Simulation summary

When Au2ZnGeS2Se2 (Fmm2) is calculated with HSE06 hybrid DFT (remark: doubtful), the theoretical Eg is 0.2 eV. We ran DFT (PBEsol) on LiBrF6 (R-3m) and found that its volume per atom is 17 Å^3/atom. When NZr2 (I4_1/amd) is calculated with r2SCAN meta-GGA, the ρ is 6.624 g cm⁻³, the average nearest-neighbor distance is 2.240 Å, the cell parameter a is 4.522 Å, the lattice parameter c is 9.632 Å and the avg. NN distance at the Zr site (3 neighbors) is 2.258 Å. We ran DD-r²SCANH on Al2SSn (I-42d) and found that its theoretical lowest direct band-gap energy E_dir is 1.949 eV. We ran HLE17 on AlAu2GaSe4 (I-4) and found that its optical absorption threshold at 10 per micron is 2.082 eV, its 589 nm reflectivity is 28.32 %, its refractive index at a wavelength of 589 nm is 3.191, its extinction coefficient k at 589 nm is 0.493, its refractive index at a wavelength of 193 nm is 2.156 and its extinction coefficient k at 193 nm is 1.446. We ran r2SCAN meta-GGA on GeMg2Te4 (I-42m) (on the lattice of Mg2SiTe4) and found that its bulk modulus K is 26 GPa. We ran r²SCAN+D3(BJ) on C6H5PO3 (P2_1/m) (at 1 GPa) (remark: doubtful) and found that its CBM effective mass is 2.19 m₀. We ran HSE06 hybrid DFT on Cu2GeSb2Sc2Si (P-4m2) and found that its theoretical Eg is 0.0 eV. When unstrained CrSi2 (C40, P6222) is measured, the density is 4910 kg/m³, or 4.91 g/cm³. When unstrained CrSi2 (γ hP9, P6222) is measured, a = 4.42 Å. We ran HSE06 hybrid DFT on C40 CrSi2 (P6222) (+0.75% biaxial strain in the (0001) plane) and found that its cell parameter a is 4.380 Å, its lattice parameter c is 6.253 Å, its ρ is 5.188 g cm⁻³, its average nearest-neighbor distance is 2.437 Å, its shortest Cr–neighbor distance in the first coordination shell is 2.439 Å and its maximum first-shell Cr–neighbour separation r_max is 2.533 Å. When Cr2Cu2S6Sb (C2/m) (spins parallel) is calculated with HSE06 hybrid DFT, the theoretical Eg is 0.5 eV. We ran HSE06 hybrid DFT on ReWCr10 (P-1) (+3% biaxial strain in the (001) plane) and found that its density of electronic states g(E) within roughly 0.4 eV on either side of the Fermi level is 0.504 states/eV per atom, its E_strained − E_unstrained is 35.73 meV per atom and its average in-plane stress (tensile positive) is 15.46 GPa. As measured, C34H44 (P-1) at ambient pressure has a volume of 8.63 Å³/atom (223 K, diffraction). We ran r²SCAN+rVV10 on C34H44 (P-1) (at 3 GPa) and found that its volume per atom is 7 Å^3/atom. We ran DFT (PBEsol) on HgSSeZn (P3m1) (-3% biaxial strain in the (10-10) plane) and found that its lattice parameter c is 6.485 Å, its ρ is 6.745 g cm⁻³, its average nearest-neighbor distance is 2.383 Å, its shortest Hg–neighbor distance in the first coordination shell is 2.511 Å, its maximum first-shell Hg–neighbour separation r_max is 2.602 Å and its lattice strain perpendicular to the (10-10) planes is 3.302 %. When Ta2MnPt9 (P4/mmm) is calculated with rSCAN, the magnetic moment is 0.4 μ_B/atom. We ran DFT-LDA on PdTa2 (I4/mcm) and found that its density of electronic states g(E) within roughly 0.2 eV on either side of the Fermi level is 0.984 states/eV per atom. We ran MACE-MPA-0 (machine-learned potential) on Nb4CrCuB4 (P4/m) and found that its bulk modulus K is 273 GPa.